DFT results

compound & symmetry & system & theory & remark & result & lab value \\
\hline
α-PbF2 & Pnma & - & rev-vdW-DF2 & - & heat of formation -2.47 eV atom⁻¹ & formation enthalpy = -664 kJ/mol (orthorhombic) \\
Ta₃Al₂C₃Si₂ & R3m & - & PET-OMAD-S (machine-learned potential) & - & bulk modulus K 178 GPa & - \\
IrSi & P2₁3 & - & PBE & - & V/N 13.6 Å^3/atom & IrSi (Pnma): volume = 13.99 Å³/atom (diffraction) \\
ReB2-type RuB₂ & - & - & r2SCAN & - & V/N 8.9 Å^3/atom & RuB2 (Pmmn): volume = 8.97 Å³/atom (diffraction) \\
Ga₃PAs₂ & Imm2 & - & PBEsol & - & maximum distance from As to its first-shell neighbors 2.450 Å & - \\
NaSrLaTeO6 & F-43m & - & PBE & - & lowest optical phonon frequency at Γ (imaginary shown as negative) -218.5 cm⁻¹ & - \\
GaAlNSb & Pmm2 & - & PBE & - & density ρ 5.091 g cm⁻³; average nearest-neighbor distance 2.160 Å; length of lattice vector a 3.293 Å; lattice parameter b 4.029 Å; cell length c 5.715 Å; average distance from the Sb site to its 4 nearest neighbors 2.723 Å & - \\
B1 YSb & - & - & PET-OMat-S (machine-learned potential) & without LO-TO splitting & top zone-centre optical mode 152 cm⁻¹ & - \\
Cd3ZnTe2Se2 & Pm & - & HSE06 & - & theoretical band gap Eg 1.38 eV & - \\
BiAsS₃ & - & ultrathin sheet, at the lattice parameters of BiSbS₃ & TPSS & - & E_vac − E_VBM 6.02 eV & - \\
1T-HfS₂ & P3̄m1 & (0001) in-plane biaxial strain of +1.6% & LDA & - & theoretical band gap Eg 0.69 eV & HfS2 (P-3m1): band gap = 1.96 eV (n-type) \\
SiWO₄ & Cmmm & at the lattice parameters of SiGeO₄ & PBEsol & - & lowest optical phonon frequency at Γ (imaginary shown as negative) -173.7 cm⁻¹ & - \\
Cs3NbO8 & I-42m & - & PBEsol & - & average electron effective mass 2.02 mₑ & - \\
Zr2I3Br3 & Pm & - & PBE+D3(BJ) & - & heat of formation -1.44 eV atom⁻¹ & - \\
Cs₃Bi₂ & C2/c & ε_[100] = +0.5%, uniaxial & PBEsol & - & density of states within about 0.2 eV of the Fermi energy 1.168 states/eV per atom; energy relative to the unstrained structure 0.016 meV atom⁻¹; uniaxial stress (tension positive) 0.049 GPa & - \\
MnSe2 & Pnma & - & PET-OMat-S (machine-learned potential) & - & heat of formation -0.44 eV atom⁻¹ & MnSe2 (Pa-3): formation enthalpy = -40 kcal/mol \\